Calculated properties

rev-vdW-DF2 predicts that monoclinic Fe₂PAsSe₆ (Cm) has a density of 5.578 g/cm³, a mean distance to the nearest neighbour of 2.325 Å, a lattice constant a of 6.238 Å, a lattice constant b of 10.81 Å, a lattice constant c of 6.473 Å and a β of the conventional cell of 109.5 °.
PBE predicts that monoclinic HfSSe (P2/m) has a theoretical band gap of 0.45 eV.
PET-OMat-S (machine-learned potential) predicts that cubic intermetallic MoLi₇ (Fm3̄m) (remark: without LO-TO splitting) has a highest zone-center phonon of 392 cm-1.
PET-MAD-S 1.6 (machine-learned potential) predicts that hexagonal lanthanum aluminum carbide LaAl₃C₃ (P6₃/mmc) has a formation energy of -0.31 eV/atom.
CHGNet 0.3.0 (machine-learned potential) predicts that W2MoSi6 (C222) (+2% biaxial strain in the (001) plane) has a volume of 13.8 Å³/atom.
PBE0@PBE predicts that Sn3SiO8 (Cmmm) (+3% biaxial strain in the (100) plane) has a theoretical smallest direct gap of 3.018 eV.
vdW-DF-C09 predicts that alpha-titanium nitride bromide (Pmmn) ([001] axis strained uniaxially by -4.5%) has an energy relative to the unstrained cell of 5.980 meV/atom and a uniaxial stress, positive in tension of -2.560 GPa.
PBEsol gives bcc Fe (Im-3m) (+2% biaxial strain in the (001) plane) a volume of 11.2 Å³/atom. In the lab, unstrained Fe (Im-3m) shows a volume of 11.73 Å³/atom (diffraction).
PBE gives trigonal sodium lithium indium telluride NaLiIn₂Te₂ (P3̄m1) a formation energy of -0.36 eV/atom.
PBEsol gives orthorhombic PbSnSSe (Amm2) (external pressure of 4 GPa) a volume of 23.6 Å³/atom.
PET-OMat-S (machine-learned potential) predicts that Li7TaO6 (R3) (-0.75% uniaxial strain along [1-100]) has a volume of 9.4 Å³/atom.
PBEsol predicts that monoclinic HfGe₃O₈ (C2/m) has a theoretical smallest direct gap of 1.965 eV.